Simulation summary

| Crystal | Symmetry | System | Method | Remark | Result | measured |
|---|---|---|---|---|---|---|
| SrWO3 | Pm-3m | - | PBEsol | - | lowest q = 0 optical phonon frequency ν_opt (minus sign if imaginary) 94.81 1/cm | - |
| COTi2 | P-6m2, hexagonal | - | PBE | - | theoretical density 4.906 g/cm^3; average nearest-neighbor distance ⟨dNN⟩ 2.171 Å; lattice constant a 3.020 Å; c-axis lattice parameter 5.302 Å; average of the 6 shortest interatomic distances from the Ti site 2.191 Å | - |
| beta-GaN | - | - | optB88-vdW | - | Poisson's ratio νH in the Hill approximation 0.253; Vickers hardness HV from an empirical formula 15.16 GPa; polycrystalline P-wave velocity 7.209 km/s; transverse sound velocity vt of the polycrystalline aggregate 4.146 km/s; θD^el 600.4 K | Knoop hardness = 1830 kgf/mm² (zincblende); GaN (P63mc): Poisson's ratio = 0.255 (isotropic average of measured elastic constants), longitudinal speed of sound = 7.799 km/s (single crystal, average of measured single-crystal elastic constants), transverse speed of sound = 4.444 km/s (single crystal, average of measured single-crystal elastic constants), Debye temperature = 600 K (298 K) |
| Nb3NiSe6 | P6_322, hexagonal | - | PBEsol | not the ground state | theoretical density 7.182 g/cm^3; average nearest-neighbor distance ⟨dNN⟩ 2.492 Å; lattice constant a 5.959 Å; c-axis lattice parameter 12.20 Å; average of the 6 shortest interatomic distances from the Ni site 2.454 Å | - |
| Pb2Se3Sn | Pmmm, orthorhombic | - | PBE | - | calculated electronic band gap 0.00 eV | Pb2Se3Sn (alloy, Fm-3m): band gap = 0.1 eV (film, doped, 2 K, infrared Landau-level magneto-spectroscopy) |
| MoNbSi6W | Fmm2, orthorhombic | +1.2% (001) biaxial strain | r2SCAN | - | lattice constant a 4.623 Å; lattice constant b 8.021 Å; c-axis lattice parameter 13.65 Å; theoretical density 7.101 g/cm^3; average nearest-neighbor distance ⟨dNN⟩ 2.621 Å; shortest center-to-vertex distance in the Nb coordination polyhedron 2.644 Å | - |
| Al5N3P2 | R-3m, rhombohedral | - | PET-OMat-S (machine-learned potential) | - | lowest q = 0 optical phonon frequency ν_opt (minus sign if imaginary) 121.0 1/cm | - |
| GeHg4Se8Sn | C2, monoclinic | - | HSE06@PBE | - | calculated direct gap Eg,dir 0.983 eV | - |